DFT results

Calculations on cubic BN (+2.4% biaxial strain in the (110) plane, other dimensions held) with mBJ yield a calculated minimum direct band gap of 9.675 eV. When BN (hexagonal (h-BN), P63/mmc) is measured, the smallest direct gap is 6.4 eV (film, 300 K, photocurrent spectroscopy).
Calculations on trigonal ordered Rb$_{0.5}$K$_{0.5}$ZnP (space group P$\bar{3}$m1, #164) with r2SCANh+SOC yield a calculated minimum direct band gap of 1.668 eV.